First-principles data

## Ga3PAs2 [Cm], +2.4% uniaxial strain along [001]
SevenNet-l3i5 (machine-learned potential) results
average volume per atom: 23 Å3/atom

## B2 RuTi, at 3 GPa
PET-OMat-S (machine-learned potential) results
average volume per atom: 14 Å3/atom
experiment: RuTi (Pm-3m) at ambient pressure: volume = 14.42 Å³/atom (diffraction)

## Mg2ZnO3 [P3m1], -1.6% biaxial strain in the (0001) plane
PET-OMat-S (machine-learned potential) results
average volume per atom: 12 Å3/atom

## Cu4Ag2GaSn [Amm2], +2% biaxial strain in the (010) plane
PBEsol results
average volume per atom: 15 Å3/atom

## ordered Sn0.1Si0.4Ge0.5 [Cm]
SevenNet-l3i5 (machine-learned potential) results
average volume per atom: 23 Å3/atom

## wurtzite cadmium oxide [P6_3mc]
PBEsol results
average volume per atom: 16 Å3/atom
experiment: CdO (Fm-3m): volume = 12.94 Å³/atom (diffraction)

## WMo3N2 [Imm2], +3% biaxial strain in the (001) plane
PBEsol results
average volume per atom: 12 Å3/atom

## ordered WTaSi1.5Ge0.5 [Pmm2]
BLYP results
remark: doubtful: it relaxed to a cell whose proportions differ from the given one's by over 8%
average volume per atom: 17 Å3/atom